We ran PBEsol on ordered K₀.₅Li₀.₅NbO₃ (space group R32) and found that its atomic volume is 11.9 Å³/atom.
When ZnSiO₃ (space group Ibam) (under uniaxial strain of +0.75% in the [100] direction) is calculated with r2SCAN, the atomic volume is 13.9 Å³/atom. Experimentally, unstrained ZnSiO3 (C2/c) has a volume of 11.05 Å³/atom (diffraction).
We ran SevenNet-l3i5 (machine-learned potential) on InAu₂N (space group P4/mmm) (remark: doubtful: it relaxed to a cell whose proportions differ from the given one's by over 8%) and found that its atomic volume is 21.1 Å³/atom.
When BaY₂Zr (space group P6̄m2) (under uniaxial strain of -1% in the [11̄00] direction) is calculated with PBEsol, the atomic volume is 31.7 Å³/atom.
When BaSr2Sn3O9 (space group P4/mmm) (-1.5% biaxial strain in the (001) plane) is calculated with rigid-ion Morse (force field), the atomic volume is 13.4 Å³/atom.
We ran LDA on SiGe (space group I-4m2) and found that its atomic volume is 16.3 Å³/atom.
When MnAs (space group P6₃/mmc) (input structure: wurtzite (B4)) is calculated with optB88-vdW (remark: not the ground state), the atomic volume is 20.2 Å³/atom. In experiments on MnAs (Pnma), the volume is 16.73 Å³/atom (diffraction).
When cubic LaAlO₃ is calculated with AM05, the atomic volume is 10.7 Å³/atom. In experiments on it, the volume is 11.11 Å³/atom (diffraction).
When ZrWSn2Se4S4 (space group C2/m) (+1.5% biaxial strain in the (100) plane) is calculated with MACE-MPA-0 (machine-learned potential), the atomic volume is 25.7 Å³/atom.
When MnSe (space group P63/mmc) (at 8 GPa) is calculated with PET-OMat-S (machine-learned potential) (remark: not the ground state), the atomic volume is 16.4 Å³/atom. When MnSe (P63mc) at ambient pressure is measured, the volume is 24.70 Å³/atom (diffraction).
When ordered W₀.₅Mo₀.₅Te₂ (space group P6̄m2) is calculated with rev-vdW-DF2, the atomic volume is 25.4 Å³/atom.
We ran PBE on SnZnPF (space group P4/mmm) and found that its atomic volume is 19.6 Å³/atom.
We ran r2SCAN on TaNbCN (space group Pm) and found that its atomic volume is 13.6 Å³/atom.
When NbO2 (space group Fm-3m) (at 6 GPa) is calculated with optB88-vdW, the atomic volume is 10.3 Å³/atom. In the lab, NbO2 (I41/a) at ambient pressure shows a volume of 11.68 Å³/atom (diffraction).
We ran PBE+D3(BJ) on B4N3As (space group Pmm2) and found that its atomic volume is 10.9 Å³/atom.
When LiAgCoF₄ (space group P2) is calculated with PBE+U, the atomic volume is 13.5 Å³/atom.